Task: estimate the MACE-MPA-0 (machine-learned potential) result for PdS (space group No. 194) ((0001) in-plane biaxial strain of +2%) (remark: without LO-TO splitting).
Answer: top optical phonon 197 cm⁻¹
When unstrained PdS (tetragonal PdS, P42/m) is measured, the highest zone-centre phonon is 400.1 cm⁻¹ (ceramic, 10 K, Raman scattering).

Q: What does MACE-MPA-0 (machine-learned potential) give for Ca3Zn2Ga (space group No. 164) (remark: without LO-TO splitting)?
A: The top optical phonon is 169 cm⁻¹.

Q: What does PBEsol give for InGa3SbAs3 (space group P1) (remark: without LO-TO splitting)?
A: The top optical phonon is 253 cm⁻¹.

Task: estimate the PET-OMat-S (machine-learned potential) result for a 2D sheet of SnMgSSe (remark: without LO-TO splitting).
Answer: top optical phonon 426 cm⁻¹

Task: estimate the PET-OMat-S (machine-learned potential) result for LaAg2Ga2 (space group I4/mmm) (remark: without LO-TO splitting).
Answer: top optical phonon 215 cm⁻¹

Task: estimate the CHGNet 0.3.0 (machine-learned potential) result for NiGaSn2O6 (space group R3) (remark: without LO-TO splitting).
Answer: top optical phonon 457 cm⁻¹

Q: What does PBEsol give for TaRh6Al5 (space group No. 65) (remark: without LO-TO splitting)?
A: The top optical phonon is 349 cm⁻¹.

Task: estimate the PET-MAD-S 1.6 (machine-learned potential) result for K4Na2AsBi (space group No. 187) (remark: without LO-TO splitting).
Answer: top optical phonon 168 cm⁻¹

Q: What does r2SCAN give for ThCr2Si2-type BaPd2As2 (under 4.5 GPa pressure) (remark: without LO-TO splitting)?
A: The top optical phonon is 187 cm⁻¹.

Q: What does MACE-MPA-0 (machine-learned potential) give for Mo3RhPt2 (space group P3m1) (remark: without LO-TO splitting)?
A: The top optical phonon is 243 cm⁻¹.

Q: What does PET-OMAD-S (machine-learned potential) give for Ti5AlC2 (space group No. 187) (remark: without LO-TO splitting)?
A: The top optical phonon is 650 cm⁻¹.

Task: estimate the SevenNet-0 (machine-learned potential) result for Mn4FeNi3 (space group Pmmm) (remark: without LO-TO splitting).
Answer: top optical phonon 270 cm⁻¹

Task: estimate the HSE06+D3(BJ) result for C30H10F6N2O4S2 (space group No. 14) (remark: without LO-TO splitting).
Answer: top optical phonon 3250 cm⁻¹

Q: What does PET-OMat-S (machine-learned potential) give for Ba2VInAl2S8 (space group No. 111) (remark: without LO-TO splitting)?
A: The top optical phonon is 453 cm⁻¹.

Task: estimate the PET-MAD-S 1.6 (machine-learned potential) result for Sr4BiBr5 (space group C2/m) (remark: without LO-TO splitting).
Answer: top optical phonon 152 cm⁻¹

Q: What does PET-OMat-S (machine-learned potential) give for Mn2Ru3Zn (space group No. 164) (remark: without LO-TO splitting)?
A: The top optical phonon is 249 cm⁻¹.

Task: estimate the PET-MAD-S 1.6+D3(BJ) (machine-learned potential) result for C2H4Sb4 (space group Cc) (remark: without LO-TO splitting).
Answer: top optical phonon 3051 cm⁻¹

Task: estimate the SevenNet-0 (machine-learned potential) result for LuBiK2F8 (space group No. 123) (remark: without LO-TO splitting).
Answer: top optical phonon 424 cm⁻¹

Q: What does PBEsol give for FeAlGe (space group No. 107) (remark: without LO-TO splitting)?
A: The top optical phonon is 398 cm⁻¹.

Q: What does PET-MAD-S 1.6 (machine-learned potential) give for CsMgZn3As3 (space group No. 25) (remark: without LO-TO splitting)?
A: The top optical phonon is 309 cm⁻¹.

Q: What does r2SCAN give for PuPd3C (space group No. 221) (remark: doubtful; without LO-TO splitting)?
A: The top optical phonon is 373 cm⁻¹.

Q: What does PBEsol give for HfPd2In (space group No. 123) (uniaxial strain ∥ [100]: +0.75%) (remark: without LO-TO splitting)?
A: The top optical phonon is 165 cm⁻¹.

Task: estimate the PBEsol result for Rb2K2MgP2 (space group No. 166) (remark: without LO-TO splitting).
Answer: top optical phonon 463 cm⁻¹

Task: estimate the r2SCAN result for HfTi2P4 (space group No. 71) (remark: without LO-TO splitting).
Answer: top optical phonon 392 cm⁻¹